Calculated properties

rock-salt HgS | r²SCAN | volume: 21 Å³/atom [expt.: HgS (F-43m): volume = 25.05 Å³/atom (diffraction)]
TiW3 (space group P2/m), +0.75% uniaxial strain along [001] | PET-MAD-S 1.6 (machine-learned potential) | volume: 16 Å³/atom
rhombohedral BaTiO$_{3}$ | PET-OMat-S+D3(BJ) (machine-learned potential) | volume: 13 Å³/atom [expt.: volume = 12.85 Å³/atom (diffraction)]
Cr$_{2}$WMoN$_{4}$ (space group Pmm2), -1.5% biaxial strain in the (001) plane | GGA-PBEsol | volume: 9 Å³/atom
HfZr2TiO8 (space group P-42m), +0.75% uniaxial strain along [001] | GGA-PBEsol | volume: 11 Å³/atom
AuGaAl (space group F$\bar{4}$3m) | revPBE | volume: 19 Å³/atom
InAlPAs (space group R3m), +3% biaxial strain in the (0001) plane | PBEsol+D3(BJ) | volume: 24 Å³/atom
ZrSiO$_{4}$ (space group F$\bar{4}$3m) | GGA-PBE | volume: 24 Å³/atom [expt.: ZrSiO4 (I41/amd): volume = 10.94 Å³/atom (diffraction)]
gray tin (Sn) | PET-OMAD-S (machine-learned potential) | volume: 35 Å³/atom [expt.: volume = 34.19 Å³/atom (diffraction)]
CdSnSbCl (space group Amm2) | GGA-PBEsol | volume: 25 Å³/atom
SnSi$_{3}$CGe$_{3}$ (space group Pmm2), -2.4% biaxial strain in the (001) plane | GGA-PBEsol | volume: 19 Å³/atom
HfZr$_{3}$O$_{8}$ (space group P$\bar{4}$m2) | SevenNet-l3i5+D3(BJ) (machine-learned potential) | volume: 11 Å³/atom
Hf$_{2}$Zr$_{4}$CB$_{5}$ (space group P3m1), -1% uniaxial strain along [0001] | PET-OMat-S (machine-learned potential) | volume: 14 Å³/atom
In$_{8}$N$_{5}$As$_{3}$ (space group Pm) | PET-OMat-S (machine-learned potential) | volume: 20 Å³/atom
berlinite (AlPO4) (space group P3121) | PET-OMat-S+D3(BJ) (machine-learned potential) | volume: 13 Å³/atom [expt.: volume = 12.88 Å³/atom (298 K, diffraction)]
CdSiN$_{2}$ (space group R3m) | GGA-PBEsol | volume: 12 Å³/atom
AlBN2 (space group P-6m2) | LDA | volume: 11 Å³/atom
TiCo$_{2}$Ni (space group P4/mmm), +0.8% biaxial strain in the (100) plane | EAM (force field) | volume: 13 Å³/atom
γ-GaSe (space group R3m), +1.5% biaxial strain in the (0001) plane | PBE+D3(BJ) | volume: 25 Å³/atom [expt.: unstrained GaSe (P63/mmc): volume = 24.24 Å³/atom (diffraction)]
W$_{2}$SeTe$_{3}$ (space group P3m1), -2.4% biaxial strain in the (0001) plane | SevenNet-l3i5+D3(BJ) (machine-learned potential) | volume: 23 Å³/atom
La2Tl (space group P63/mmc) | PET-OMAD-S (machine-learned potential) | volume: 31 Å³/atom
MgZnO$_{2}$ (space group R$\bar{3}$m) | rigid-ion Morse (force field) | volume: 9 Å³/atom
Ti$_{4}$CoAl$_{7}$ (space group Imm2) | MACE-MPA-0 (machine-learned potential) | volume: 15 Å³/atom
alpha-KHF$_{2}$ (space group I4/mcm) | GGA-PBEsol | volume: 13 Å³/atom [expt.: volume = 13.68 Å³/atom (diffraction)]
BaSnTe$_{2}$ (space group R$\bar{3}$m) | WC | volume: 37 Å³/atom
GaAlP$_{2}$ (space group R3m) | MACE-MPA-0 (machine-learned potential) | volume: 21 Å³/atom
Cd3Ga2SnO8 (space group Cm) | MACE-MPA-0 (machine-learned potential) | volume: 13 Å³/atom
ZrTaSi (space group Ima2) | GGA-PBEsol | volume: 17 Å³/atom
ScAlN$_{2}$ (space group P3m1) | RPBE | volume: 13 Å³/atom
demicheleite-(Cl) (BiSCl), +0.5% biaxial strain in the (001) plane | SevenNet-0+D3(BJ) (machine-learned potential) | volume: 25 Å³/atom [expt.: unstrained BiSCl (Pnma): volume = 25.79 Å³/atom (diffraction)]
Si$_{3}$GeO$_{8}$ (space group Pmmm) | PET-MAD-S 1.6 (machine-learned potential) | volume: 8 Å³/atom
NaBiTi$_{2}$O$_{6}$ (space group C2/m) | MACE-MPA-0 (machine-learned potential) | volume: 16 Å³/atom